{"compound": "ordered Mg0.25Cd0.25Zn0.5O", "space_group": "I-4m2, #119", "system": "mercury on the cadmium site, 1 in 5", "method": "TPSSh", "computed largest gap near EF [eV]": 0.717, "computed HOMO-LUMO energy gap ΔEHL [eV]": 0.717}
{"compound": "cadmium diarsenide", "space_group": "I4122, #98", "expt.": "band gap = 1.0 eV (approximate value, crystalline)", "method": "mTASK", "computed largest gap near EF [eV]": 0.978, "computed HOMO-LUMO energy gap ΔEHL [eV]": 0.978}
{"compound": "Chevrel-phase Mo3S4", "expt.": "band gap = 0 eV (Mo6PbS8 type, a metal, no gap)", "method": "vdW-DF-C09", "computed largest gap near EF [eV]": 0.400, "computed HOMO-LUMO energy gap ΔEHL [eV]": 0.000}
{"compound": "lithium bismuth niobium oxide (LiBi4Nb3O14)", "space_group": "C2/c, #15", "system": "neutral bismuth-site vacancy (7-fold site), 44-atom cell", "expt.": "undoped LiBi4Nb3O14 (C2/c): band gap = 3.0 eV (UV-visible spectra)", "method": "HSE06", "computed largest gap near EF [eV]": 1.180, "computed HOMO-LUMO energy gap ΔEHL [eV]": 1.180, "total magnetic moment per cell [μ_B]": 1, "maximum spin magnetic moment on a single atom [μ_B]": 0.217}
{"compound": "ordered In0.75Al0.25P0.75Sb0.25", "space_group": "Pm, #6", "system": "arsenic on the antimony site, 1 in 4", "method": "OFR2", "computed largest gap near EF [eV]": 0.240, "computed HOMO-LUMO energy gap ΔEHL [eV]": 0.240}
{"compound": "barium hafnium titanium oxide (Ba3HfTi2O9)", "space_group": "Amm2, #38", "system": "nitrogen on the oxygen site (next to 2 Ti), 11.1% N", "method": "TPSS", "remark": "doubtful", "computed largest gap near EF [eV]": 1.280}
{"compound": "barium iridium palladium oxide (BaIrPdO6)", "space_group": "P312, #149", "method": "HSE06", "computed largest gap near EF [eV]": 1.522, "computed HOMO-LUMO energy gap ΔEHL [eV]": 1.522, "maximum spin magnetic moment on a single atom [μ_B]": 1.535}
{"compound": "ordered Sc0.625Ga0.375N", "space_group": "P2/m, #10", "system": "indium on the gallium site (site 2 of 2), 1 in 6", "method": "DD-r2SCANH", "computed largest gap near EF [eV]": 2.367, "computed HOMO-LUMO energy gap ΔEHL [eV]": 2.367}
{"compound": "barium scandium gold oxide (Ba2ScAuO6)", "space_group": "Fm-3m, #225", "system": "fluorine on the oxygen site, 1 in 24", "method": "PBEsol", "remark": "doubtful", "computed largest gap near EF [eV]": 0.314}
{"compound": "CsNa2TaS4", "space_group": "I-42m", "system": "Pb substituting for Na, 1 in 8", "method": "r²SCAN", "computed largest gap near EF [eV]": 1.895, "computed HOMO-LUMO energy gap ΔEHL [eV]": 0.761}
{"compound": "PdSiS3", "space_group": "C2/m, #12", "method": "HSE06", "computed largest gap near EF [eV]": 2.324, "computed HOMO-LUMO energy gap ΔEHL [eV]": 2.324}
{"compound": "beryllium oxide", "space_group": "Pm-3n, #223", "expt.": "BeO (P63mc): band gap = 10.5 eV", "method": "HSE06", "computed largest gap near EF [eV]": 7.092, "computed HOMO-LUMO energy gap ΔEHL [eV]": 7.092}
{"compound": "MgZn5S4Se2", "space_group": "Cm, #8", "system": "neutral interstitial copper, 24-atom cell", "method": "HSE06", "computed largest gap near EF [eV]": 2.415, "computed HOMO-LUMO energy gap ΔEHL [eV]": 0.000}
{"compound": "K2CdAsH", "space_group": "P21/m, #11", "system": "gallium on the cadmium site, 1 in 8", "method": "r2SCAN+D3(BJ)", "computed largest gap near EF [eV]": 1.272, "computed HOMO-LUMO energy gap ΔEHL [eV]": 0.000}
{"compound": "double perovskite Sr2AlTaO6", "space_group": "Fm-3m", "method": "BLYP", "computed largest gap near EF [eV]": 3.634, "computed HOMO-LUMO energy gap ΔEHL [eV]": 3.634}
{"compound": "rubidium manganese chloride (Rb2MnCl6)", "space_group": "Fm-3m, #225", "method": "HSE06", "computed largest gap near EF [eV]": 1.999, "computed HOMO-LUMO energy gap ΔEHL [eV]": 1.999, "maximum spin magnetic moment on a single atom [μ_B]": 3.299}
{"compound": "yttrium scandium oxide (Y3ScO6)", "space_group": "R-3, #148", "system": "gold on the scandium site (site 1 of 2), 1 in 4", "method": "DD-PBE0", "remark": "doubtful", "computed largest gap near EF [eV]": 3.265}
{"compound": "Cu2CdSnS3Se", "space_group": "Cm, #8", "method": "PBEsol", "computed largest gap near EF [eV]": 0.257, "computed HOMO-LUMO energy gap ΔEHL [eV]": 0.028}
{"compound": "cesium scandium sulfide (CsScS2)", "space_group": "R3m, #160", "system": "nitrogen on the sulfur site (site 2 of 2), 1 in 14", "method": "HSE06", "computed largest gap near EF [eV]": 2.826}
{"compound": "silica", "space_group": "C2/c, #15", "expt.": "SiO2 (amorphous, fused silica): band gap = 9.0 eV (298 K)", "method": "RS-DDH", "computed largest gap near EF [eV]": 10.11, "computed HOMO-LUMO energy gap ΔEHL [eV]": 10.11}
{"compound": "Cd6Zn12Se6AsTe11", "space_group": "Cm, #8", "method": "HSE06", "computed largest gap near EF [eV]": 1.403, "computed HOMO-LUMO energy gap ΔEHL [eV]": 0.000}
{"compound": "Sb2S3", "space_group": "P21/c", "expt.": "Sb2S3 (orthorhombic, Pnma): band gap = 1.7 eV (300 K)", "method": "HSE06+D3(BJ)", "computed largest gap near EF [eV]": 2.292, "computed HOMO-LUMO energy gap ΔEHL [eV]": 2.292}
{"compound": "cadmium zinc sulfide (Cd5ZnS6)", "space_group": "Pm, #6", "system": "neutral cadmium-site vacancy (site 2 of 5), 24-atom cell", "method": "r²SCAN", "remark": "doubtful: the moment doesn't fit the electron count, so bands are partly filled on this k-mesh", "computed largest gap near EF [eV]": 1.525, "computed HOMO-LUMO energy gap ΔEHL [eV]": 0.000}
{"compound": "MgZn2S2Se", "space_group": "Cm, #8", "system": "tellurium on the sulfur site (next to 1 Mg and 3 Zn), 1 in 12", "method": "evGW@r2SCAN", "computed largest gap near EF [eV]": 3.709, "computed HOMO-LUMO energy gap ΔEHL [eV]": 3.709}